Computed values

- ordered AgIn0.5Ga0.5Te2 (space group Ama2, orthorhombic), under biaxial strain of +2% in the (001) plane, other dimensions fixed: DFT-PBE computed bandgap 0.0 eV; vs expt.: AgIn0.5Ga0.5Te2 (alloy, I-42d): band gap 1.16 eV (film, 295 K, optical absorption edge)
- cadmium metasilicate (CdSiO3) (space group R32, rhombohedral): DFT-PBEsol computed bandgap 1.5 eV; vs expt.: CdSiO3 (P21/c): band gap 5.1 eV (powder, 10 K, synchrotron UV-VUV luminescence excitation edge)
- strontium zirconium oxide (SrZrO3) (space group P4mm, tetragonal): GW (G0W0@PBEsol) computed bandgap 5.2 eV
- Ta2TiCo9 (space group P-3m1, trigonal), +2.4% axial strain in the [0001] direction: vdW-DF-cx computed bandgap 0.0 eV
- CuGaSSe (space group Pmm2, orthorhombic): GW (G0W0@PBE) computed bandgap 0.4 eV; vs expt.: CuGaSSe (I-42d): optical gap 1.92 eV (absorption)
- ordered Hf0.25Zr0.75S2 (space group I-42m, tetragonal), under 1 GPa: DFT-PBEsol computed bandgap 0.8 eV
- Co3NiCu2 (space group Cm, monoclinic), -2% axial strain in the [010] direction: RPBE computed bandgap 0.0 eV
- titanium(IV) oxide (TiO2) (space group P3_121, trigonal): HSEsol computed bandgap 5.0 eV; vs expt.: TiO2 (phase not stated): band gap 3.15 eV (approximate)
- GeSb2Se4, sheet: optB86b-vdW (remark: doubtful: the gap is so narrow that the bands may be crossed or inverted) computed bandgap 0.1 eV
- Ni3Fe (space group R-3m, rhombohedral), (0001) in-plane biaxial strain of +1.5%: DFT-PBE computed bandgap 0.0 eV
- β-GaAlO3, under biaxial strain of -3% in the (001) plane, other dimensions fixed: DFT-PBEsol computed bandgap 3.8 eV; vs expt.: GaAlO3 (alloy, R-3c): band gap 6.45 eV (film, XPS energy-loss onset)
- ordered Mg0.25Cd0.25Zn0.5S (space group P3m1, trigonal), -0.75% axial strain in the [11-20] direction: DFT-PBE computed bandgap 1.6 eV
- MnFePt6 (space group P4/mmm, tetragonal), same cell size and shape as MnFeNi6: WC computed bandgap 0.0 eV
- lithium indate (LiInO2) (space group P-6m2, hexagonal), under a pressure of 4 GPa, starting symmetry P3m1: GW (G0W0@PBE) computed bandgap 1.6 eV; vs expt.: LiInO2 (tetragonal, I41/amd) at ambient pressure: band gap 4.0 eV (powder, UV-vis diffuse reflectance)
- ScCu2GaO4 (space group P-3m1, trigonal): hybrid DFT (HSE06) computed bandgap 2.3 eV
- ordered BaZr0.5Ti0.5O3 (space group P4/mmm, tetragonal): optB88-vdW computed bandgap 1.8 eV; vs expt.: BaZr0.5Ti0.5O3 (alloy, Pm-3m): band gap 3.3 eV (diffuse reflectance)
- pyrochlore calcium pyrotantalate: HSE06@PBE computed bandgap 4.2 eV
- Li6PBi (space group P-6m2, hexagonal), under biaxial strain of +1.5% in the (0001) plane, other dimensions fixed: GW (G0W0@PBE) computed bandgap 0.9 eV
- CaH4HgO4, ultrathin sheet: optB88-vdW computed bandgap 2.1 eV
- Sr2ZrHfO6 (space group P4/mbm): PBE0@PBE computed bandgap 6.5 eV
- Ga3ScO6 (space group Cm), at 4 GPa: DFT (r2SCAN) computed bandgap 3.3 eV
- TaNbO5 (space group P2_1/m, monoclinic), under 16 GPa: hybrid DFT (HSE06) computed bandgap 3.6 eV
- ordered Ta0.5Nb0.5N (space group P-6, hexagonal), -1.5% axial strain in the [0001] direction: DFT-PBEsol computed bandgap 0.0 eV
- PbSiGe2 (space group R3m, rhombohedral), +1.6% axial strain in the [0001] direction: DFT-PBEsol computed bandgap 0.0 eV
- HfSnS4, ultrathin sheet: rev-vdW-DF2 computed bandgap 0.2 eV
- WHf3O8 (space group P2/m), on the lattice of WRu3O8: revTPSS computed bandgap 0.0 eV
- CuAl5 (space group Pmmn, orthorhombic), under 4.5 GPa: DFT-PBE computed bandgap 0.0 eV
- KLaRu2O6 (space group I-42m, tetragonal): hybrid DFT (HSE06) computed bandgap 0.0 eV
- Ga6AsSb5 (space group Cm, monoclinic), shear strain of +2.25% between the [001] and [010] directions: rSCAN (remark: doubtful: the gap is so narrow that the bands may be crossed or inverted) computed bandgap 0.1 eV
- Al3PAs2 (space group I-4m2), on the lattice of Ga3PAs2: hybrid DFT (HSE06) computed bandgap 2.1 eV
- ordered Hg0.25Zn0.75S0.875Se0.125 (space group P3m1, trigonal), (11-20) in-plane biaxial strain of +2%: DFT-PBE computed bandgap 0.6 eV
- ordered Cs0.5K0.5Br0.5I0.5 (space group P4mm, tetragonal), (100) in-plane biaxial strain of +2%: HSE06@PBE computed bandgap 4.9 eV